Calculated properties

GeTiO3 (space group P21/m, #11)
functional: rVV10
cell volume per atom: 13.9 Å³/atom

barium aluminum arsenide BaAl2As2 (space group R-3m, #166)
functional: MACE-MPA-0 (machine-learned potential)
cell volume per atom: 26.7 Å³/atom

Hg4SeTe3 (space group Amm2)
functional: PET-OMAD-S (machine-learned potential)
cell volume per atom: 33.2 Å³/atom

NiCN2 (space group Cmcm)
functional: PBEsol
cell volume per atom: 9.2 Å³/atom
observed: NiCN2 (P63/mmc): volume 9.98 Å³/atom (293 K, diffraction)

N (space group P63/mmc), at 1 GPa
functional: MACE-MPA-0+D3(BJ) (machine-learned potential)
cell volume per atom: 19.4 Å³/atom

GeInSbSe (space group P3m1, #156)
functional: r²SCAN+rVV10
cell volume per atom: 29.7 Å³/atom

GaAlB3N5 (space group R3m, #160), -0.75% (0001) biaxial strain
functional: MS0
cell volume per atom: 7.7 Å³/atom

sodium indium gallium hydride Na2InGaH4 (space group Amm2, #38)
functional: PBEsol
cell volume per atom: 15.8 Å³/atom

tungsten tin platinum sulfide WSnPtS6 (space group Cm, #8)
functional: rVV10
cell volume per atom: 21.4 Å³/atom

cubic InN
functional: PET-OMAD-S (machine-learned potential)
cell volume per atom: 15.5 Å³/atom
observed: InN (P63mc): volume 15.39 Å³/atom (diffraction)

AlPO4 (space group P21), -1.2% biaxial strain in the (001) plane
functional: LDA
cell volume per atom: 14.0 Å³/atom
observed: unstrained AlPO4 (P3121): volume 12.89 Å³/atom (diffraction)

CuGaTe2 (space group R-3m)
functional: LDA
cell volume per atom: 21.1 Å³/atom

IrCu2Al3 (space group P-3m1)
functional: PBEsol
cell volume per atom: 13.1 Å³/atom

titanium indium nitride Ti2InN (space group P63/mmc, #194)
functional: PBEsol
cell volume per atom: 14.0 Å³/atom

intermetallic LiScAgAl (space group F-43m, #216)
functional: MS2
cell volume per atom: 16.8 Å³/atom

intermetallic MgCu2Ga (space group Fm-3m, #225)
functional: HSE06
cell volume per atom: 14.1 Å³/atom

intermetallic Nb3V (space group Cmcm, #63)
functional: PBEsol
cell volume per atom: 16.4 Å³/atom

titanium platinum nickel germanide Ti2PtNiGe2 (space group R3m, #160), +1% [0001] uniaxial strain
functional: r2SCAN
cell volume per atom: 16.3 Å³/atom

ThNCl (space group P4/nmm, #129)
functional: PBEsol
cell volume per atom: 18.8 Å³/atom

hafnium tin oxide HfSnO4 (space group P-421m, #113)
functional: r2SCAN
cell volume per atom: 12.4 Å³/atom

LaNbO4 (space group I41/a), +1.6% biaxial strain in the (001) plane
functional: WC
cell volume per atom: 14.1 Å³/atom
observed: unstrained LaNbO4 (C2/c): volume 13.85 Å³/atom (diffraction)

SnSiO4 (space group P2221, #17)
functional: vdW-DF3-opt1
cell volume per atom: 16.8 Å³/atom

copper nickel tin antimonide Cu4Ni2Sn3Sb3 (space group R32, #155), +3% (11-20) biaxial strain
functional: HISS
cell volume per atom: 18.5 Å³/atom

yttrium oxide Y2O3 (space group P63/mmc, #194)
functional: r²SCAN+D3(BJ)
cell volume per atom: 15.1 Å³/atom
observed: Y2O3 (Ia-3): volume 14.87 Å³/atom (diffraction)

In2SiO (space group I-42d, #122)
functional: HISS
cell volume per atom: 20.8 Å³/atom

ZrPt2Se6 (space group P-3m1)
functional: r²SCAN+D3(BJ)
cell volume per atom: 22.5 Å³/atom

intermetallic TaAu5 (space group P2/m, #10)
functional: PBEsol
cell volume per atom: 17.1 Å³/atom

CdZn2In2O6 (space group R3m), at 2.5 GPa
functional: MACE-MPA-0 (machine-learned potential)
cell volume per atom: 13.8 Å³/atom

Hg4Se3S (space group Amm2, #38)
functional: Stillinger-Weber (force field)
cell volume per atom: 29.4 Å³/atom

intermetallic Zr3Ti (space group Pm-3m, #221)
functional: PET-OMAD-S (machine-learned potential)
cell volume per atom: 20.9 Å³/atom

intermetallic Ba2SrCa (space group Cmmm, #65)
functional: r2SCAN
cell volume per atom: 56.4 Å³/atom

MgGaAlS3Te (space group P1)
functional: N12
cell volume per atom: 24.1 Å³/atom